Simulation summary

PBEsol predicts that V_Nb^{0} in a sheet of NbS2 (36-atom cell) has a work function of 6.11 eV.

PBE gives a fcc LaH3(110) slab (11.8 Å film) a surface energy of 0.69 J/m2.

PBEsol gives TiIrO4 (#113) a lattice constant a of 4.614 Å and a lattice constant c of 5.943 Å.

PBEsol predicts that a (111) film of Sc3In (about 8 Å thick, with Al for the outermost In) has a work function of 3.75 eV.

LDA gives the (110) surface of rock-salt TiN (Fm-3m) (4.5 Å film) a work function of 3.53 eV. Experiment gives TiN (Fm-3m) a work function of 3.75 eV.

PW91 predicts that a sheet of Sc3SbAs2Se3Te6 (remark: doubtful: it includes the strain energy of another functional's geometry) has an energy of mixing from ScSbSeTe2 and ScAsSeTe2 as such sheets of -0.989 meV/atom.

PBEsol predicts that an α-PbF2(010) slab (#62) (7.7 Å film) has a mean distance to the nearest neighbour of 2.325 Å, a distance between the film's outermost nuclei of 6.187 Å and a shortest distance between two atoms of 2.266 Å.

MACE-MPA-0 (machine-learned potential) gives ordered CdSe0.25Te0.75 (#8) a volume of 35.1 Å³/atom.

r2SCAN gives a MgCdZn2S4(010) slab (#8) (9.8 Å film) an electron affinity of 3.47 eV.

PW91 predicts that RhSi (#14) has a density of states within about 0.2 eV of the Fermi level of 0.095 states/eV per atom.

LDA predicts that a sheet of BiSbSTe2 (#12) (2 layers) has an electron affinity of 4.67 eV.

HSE06@PBE gives 14H-CdI2 (#156) a calculated band gap of 3.12 eV. Experimentally, CdI2 (P63mc) has a band gap of 3.47 eV (an indirect gap, at an unstated temperature, from the absorption edge).

PBE predicts that the (110) surface of B2 AlPt (Pm-3m) (6.5 Å film) has a density of states within about 0.2 eV of the Fermi level of 0.410 states/eV per atom.

PBE0@PBE predicts that an ordered Cd0.5Zn0.5Te(11-20) slab (#160) (8.8 Å film) has a calculated band gap of 3.10 eV.

HSE06@PBE predicts that stishovite (SiO2) (P42/mnm) has a calculated band gap of 7.56 eV. Experimentally, SiO2 (P42/mnm) has an optical gap of 8.75 eV (single crystal, 290 K, optical absorption threshold).

PET-OMat-S (machine-learned potential) gives the (0001) surface of K3P (P63/mmc) (5.1 Å film) a surface energy of 0.20 J/m2.